1. SnCu$_5$ (space group C2/m), at the lattice parameters of Pt$_5$Sn: HSE theoretical E$_{gap}$ 0.0 eV [observed: unstrained SnCu5 (phase not stated): band gap = 0 eV (metallic, no gap)]
2. ordered ZnS$_{0.25}$Te$_{0.75}$ (space group R3m): HSEsol theoretical E$_{gap}$ 1.3 eV
3. Ti2TaGe (space group Fm-3m): PBEsol+DMFT theoretical E$_{gap}$ 0.0 eV
4. LiSi (space group P3m1): HSE06+D3(BJ) theoretical E$_{gap}$ 0.0 eV
5. BeZnSn2N4 (space group I-4), on the lattice of BeZnGe2N4: M06-SX theoretical E$_{gap}$ 2.7 eV
6. InSr$_2$NaI$_2$Br$_4$ (space group P1): r²SCAN theoretical E$_{gap}$ 3.7 eV
7. 3C-SiC (space group F-43m): HSE theoretical E$_{gap}$ 2.3 eV [observed: band gap = 2.2 eV (3C, bulk)]
8. Na$_2$CsAs (space group Fm-3m): PBE0-1/3 theoretical E$_{gap}$ 2.3 eV
9. NbTe$_2$ (space group P6$_3$/mmc): r²SCAN+rVV10 theoretical E$_{gap}$ 0.0 eV [observed: NbTe2 (C2/m): band gap = 0 eV (a metal, no gap)]
10. CuPd (space group R-3m), at the lattice parameters of PdAg: GGA-PBEsol theoretical E$_{gap}$ 0.0 eV [observed: unstrained CuPd (Pm-3m): band gap = 0 eV (metallic, no gap)]
11. Zn$_2$Ni$_2$WTi (space group P-3m1): HSE theoretical E$_{gap}$ 0.0 eV
12. Al$_6$RhBa (space group P4/mmm): HSE theoretical E$_{gap}$ 0.0 eV
13. In$_2$AuPd (space group P-3m1), +3% (0001) biaxial strain, out-of-plane dimension fixed: r²SCAN theoretical E$_{gap}$ 0.0 eV
14. BeO (space group P42/mnm): HSE theoretical E$_{gap}$ 9.1 eV [observed: BeO (P63mc): band gap = 10.6 eV]
15. Ge$_3$Si$_2$C$_3$ (space group Fmm2): r²SCAN theoretical E$_{gap}$ 0.5 eV
16. ordered Mg$_{0.25}$Zn$_{0.75}$Se$_{0.75}$Te$_{0.25}$ (space group R3m): HSE theoretical E$_{gap}$ 1.6 eV
17. InAlP2 (space group P3m1), -0.75% uniaxial strain along [0001]: r²SCAN theoretical E$_{gap}$ 1.8 eV [observed: In0.5Al0.5P (zincblende random alloy, F-43m): smallest direct gap = 2.6 eV (film, low-temperature optical absorption)]
18. Pd$_3$Ti (space group I4/mmm): LDA (VWN) theoretical E$_{gap}$ 0.0 eV
19. stannite SnHgCu$_2$S$_4$: HSE theoretical E$_{gap}$ 0.7 eV [observed: optical gap = 0.9 eV (at an unstated temperature)]
20. SnSr$_4$As (space group Cmcm): GGA-PBEsol theoretical E$_{gap}$ 0.0 eV
21. rhombohedral perovskite CuLaO$_3$, -1.5% (10-10) biaxial strain, out-of-plane dimension fixed: PBEsol+DMFT theoretical E$_{gap}$ 0.0 eV
22. Ga$_3$TlO$_4$Cl$_4$ (space group Fmm2): evGW@r²SCAN theoretical E$_{gap}$ 4.7 eV
23. Ga$_2$PdPtTi$_2$ (space group P-6m2), at 8 gigapascals: HSE theoretical E$_{gap}$ 0.0 eV
24. PbO$_2$ (space group I4/m), uniaxial strain ε = -3% along [110]: r²SCAN theoretical E$_{gap}$ 0.7 eV [observed: unstrained PbO2 (β, P42/mnm): optical gap = 1.7 eV]
25. YHBr$_2$ (space group P6$_3$/mmc): HSE06+D3 theoretical E$_{gap}$ 4.7 eV
26. GaCo$_3$Mg$_2$ (space group R-3m), (0001) in-plane biaxial strain of +1%: r²SCAN theoretical E$_{gap}$ 0.0 eV
27. CeNI (space group P4/nmm): optB88-vdW theoretical E$_{gap}$ 0.7 eV
28. Ca$_4$AsS$_2$Cl (space group I4/mmm): DD-r²SCANH theoretical E$_{gap}$ 2.7 eV
29. Al2PSb (space group R3m), at 4 GPa: GW (G0W0@r²SCAN) theoretical E$_{gap}$ 0.8 eV
30. AgIrSc$_2$ (space group Fm-3m), at the lattice parameters of Sc$_2$IrCu: vdW-DF-cx theoretical E$_{gap}$ 0.0 eV
31. ZrHf$_2$S$_3$Se$_3$ (space group P3m1), at 0.5 gigapascals: r²SCAN+D3(BJ) theoretical E$_{gap}$ 0.6 eV
32. Al$_5$InAs$_6$ (space group C222): WC theoretical E$_{gap}$ 1.4 eV